grumiplucite (Bi2HgS4) in C2/m was studied in hybrid DFT (HSE06), where its computed least direct gap equals 1.70 eV. As measured, it has a band gap of 1.41 eV (powder, diffuse reflectance).

Within r²SCAN+rVV10, ZrAsTe in Immm is found to have an energy of formation of -1.0 eV per atom.

Gd(OH)3 in P21 (compare: structure) was studied in RPBE against the same structure, where its energy in RPBE above the lower structure in its try's report equals 12 meV per atom.

Within r²SCAN+U, Rb2NiPdF6 in I4/mmm is found to have an energy above competing phases of 57 meV/atom.

Within DFT (r2SCAN), NeSi3O6 in R-3m is found to have a density of 2.19 g/cm³, an energy above competing phases of 18 meV/atom and a cohesive energy of 5.81 eV/atom.

Within r²SCAN+U, MnTi3O6 in C2/c is found to have a net moment of 0.0 μB per atom.

Within DFT (PBEsol), UO2Cl in Cmcm (remark: the magnetic order is undecided) is found to have a net moment of 0.0 μB per atom.

K2NaIF2 in P4/mmm was studied in diffusion Monte Carlo on cohesion (with LDA's fixed nodes, against r²SCAN), where its correction by diffusion Monte Carlo to the cohesive energy equals 0.05 eV per atom.

manganese disulphide in Fd-3m was studied in r²SCAN+rVV10, where its energy of formation equals -0.8 eV per atom. Measurements on MnS2 (hauserite, Pa-3) find a formation enthalpy of -223.8 kJ/mol, or -0.7732 eV/atom (298.15 K).

Within hybrid DFT (HSE06), Ba2InPaO6 in Fm-3m is found to have a computed least direct gap of 5.23 eV.

CsKP4O11 in C2 was studied in DFT (r2SCAN), where its energy of formation equals -2.3 eV per atom.

Sr4Fe4O11 in Pmmm was studied in DFT (r2SCAN), where its density equals 5.50 g/cm³, its energy above competing phases equals 28 meV/atom, its cohesive energy equals 5.32 eV/atom and its states at Fermi level equals 0.07 per eV per atom.

MnCoB in Cmcm was studied in DFT (r2SCAN), where its computed band gap equals 0.0 eV.

Sc3Rh2PtSn3 in P-62m was studied in DFT (r2SCAN), where its energy of formation equals -0.9 eV per atom.

Within DFT (r2SCAN), Tl5Zn2F13 in Cmmm is found to have a volume of 15 Å³ per atom.

Within DFT (r2SCAN), NaMn3O6H2 in C2/m is found to have a largest atomic moment of 3.24 μB, a magnetisation of 0.00 T and a lead of parallel spins over the best other order of -63 meV per magnetic atom.